First-principles data

trigonal Pt₇Ni₂ (P3̄1m), +2.4% biaxial strain in the (11-20) plane by r2SCAN meta-GGA -> lowest optical phonon frequency at Γ (imaginary shown as negative) 53.84 cm⁻¹
trigonal SnHgS₂ (P3m1), +0.5% uniaxial strain along [11-20] by HSE06 hybrid DFT (remark: without LO-TO splitting) -> ω_max(Γ) 358 cm⁻¹
chalcopyrite AgInTe₂, at 2 GPa by r2SCAN meta-GGA (remark: without LO-TO splitting) -> ω_max(Γ) 175 cm⁻¹ [experiment: AgInTe2 (I-42d) at ambient pressure: highest zone-centre phonon 168 cm⁻¹ (far-infrared reflectivity)]
Hf2AuCu (P4/mmm) by rMS-RPBEl -> ΔH_f -0.3 eV per atom
HfSiO4 (P63mc) by HSE06 hybrid DFT -> volume per atom 23 Å3/atom [experiment: HfSiO4 (I41/amd): volume 10.73 Å³/atom (diffraction)]
orthorhombic Y₂RuCoZn (Imm2) by optB88-vdW -> theoretical band gap E_g 0.0 eV
tetragonal TiV₃ (P4/mmm) by DFT (PBEsol) -> lowest optical phonon frequency at Γ (imaginary shown as negative) 64.90 cm⁻¹
La2CdCu (P4/mmm) by DFT (PBEsol) (remark: without LO-TO splitting) -> ω_max(Γ) 112 cm⁻¹
tetragonal Al₅AsSb₄ (I4̄), at 0.5 GPa by M06-HF -> theoretical band gap E_g 5.5 eV
TaNb2Pd3 (P4/mmm) by HISS -> theoretical band gap E_g 0.0 eV
Mg2AgGaS4 (I-42m) by DFT-LDA -> ΔH_f -1.1 eV per atom
hexagonal CsY₂TlTe₄ (P6̄m2) by DFT (PBEsol) -> ε_s 16
tetragonal Be₅S₄Te (I4̄m2) by DFT (PBEsol) -> Debye temperature from elastic wave velocities 564.4 K
tetragonal CaPdAl₆ (P4/mmm), -2.4% biaxial strain in the (001) plane by r2SCAN meta-GGA (remark: doubtful) -> strain energy per atom 6.541 meV/atom
Zr3NiO (Cmcm) by DFT (PBEsol) -> volume per atom 16 Å3/atom
NbVW2 (F-43m) by WC -> volume per atom 16 Å3/atom
tetragonal Sc₃Pt₂Zn (P4/mmm) by HSE06 hybrid DFT -> lowest optical phonon frequency at Γ (imaginary shown as negative) 71.48 cm⁻¹
NiAu2In (P4/mmm) by vdW-DF-C09 -> density of states within about 0.2 eV of the Fermi energy 0.552 states/eV per atom, average v_F 5.306 10⁵ m/s
tetragonal Mg₂Rh₄AlSi (P4/mmm) by r2SCAN meta-GGA -> volume per atom 13 Å3/atom
Hf2PdPt3Au2 (C222) by PET-OMAD-S (machine-learned potential) -> Voigt–Reuss–Hill shear modulus 84.40 GPa, Hill-averaged Young's modulus 222.8 GPa, highest zone-center phonon frequency of the computed cell 174.3 cm⁻¹, mixing enthalpy with respect to I4/mmm HfPd₂Au and I4/mmm HfPt₂Au -5.485 meV/atom, Poisson's ratio (Hill) 0.320, polycrystalline longitudinal sound velocity 4.165 km/s
orthorhombic In₂AlBP₄ (Amm2) by GFN1-xTB (tight binding) -> volume per atom 21 Å3/atom
Ru5Ni (P-6m2), +3.6% uniaxial strain along [1-100], other dimensions held by DFT (PBEsol) -> lowest optical phonon frequency at Γ (imaginary shown as negative) 79.82 cm⁻¹
tetragonal K₂BaTa₂O₇ (I4/mmm), at 16 GPa by HSE06 hybrid DFT -> lowest optical phonon frequency at Γ (imaginary shown as negative) 76.77 cm⁻¹
cubic Al₃InSb₄ (P4̄3m) by HSE06 hybrid DFT (remark: doubtful: it includes the strain energy of another functional's geometry) -> mixing enthalpy with respect to F4̄3m InSb and F4̄3m AlSb 6.207 meV/atom